Simulation summary

With GFN1-xTB (tight binding), we obtain for In4AlP5 [#160] (remark: without LO-TO splitting) a top zone-centre optical mode of 372 cm^-1. Calculations on WMo2S4Te2 [#8] with PET-OMat-S+D3(BJ) (machine-learned potential) yield a formation energy from the elements of -0.74 eV per atom. Calculations on CdZn2STe2 [C222] with DFT (PBEsol) yield a computed band gap of 0.00 eV. Calculations on MgLuZn [#189] with DFT (r2SCAN) yield a lowest zone-centre optic mode frequency (negative when imaginary) of 73.82 cm^-1. Calculations on Ta3Mo2Co [#123] with DFT (PBEsol) yield a lowest zone-centre optic mode frequency (negative when imaginary) of 65.18 cm^-1. With evGW0@r2SCAN, we obtain for CsCaBr2Cl [#65] a computed band gap of 7.52 eV. With SOGGA, we obtain for KAlS2 [#166] a computed minimum direct band gap of 3.068 eV. With DFT (r2SCAN), we obtain for GeS2 [I-42d] (+1.2% uniaxial strain along [110]) a cell volume per atom of 24.2 Å3/atom. In experiments on unstrained GeS2 (I-42d), the volume is 22.88 Å³/atom (diffraction). With DFT (r2SCAN), we obtain for BeZnS2 [#115] (ε_biax = +3% in the (001) plane) a length of lattice vector a of 3.718 Å, a c lattice constant of 5.033 Å, a density of 3.306 g/cm3, a mean nearest-neighbour distance of 2.209 Å, a d_min(Zn–first shell) of 2.324 Å and a longest Zn bond length in the first coordination shell of 2.324 Å. With hybrid DFT (HSE06), we obtain for Ta2Nb [#139] a near-Fermi-level density of states (DOS, window half-width ≈ 0.2 eV) of 1.163 states/eV per atom and an average band velocity magnitude at EF of 5.614 10⁵ m/s. Calculations on AuAg4 [I4/m] with mBEEF yield a computed band gap of 0.00 eV. With HISS, we obtain for MoPt2Cu [#47] a cell volume per atom of 14.1 Å3/atom.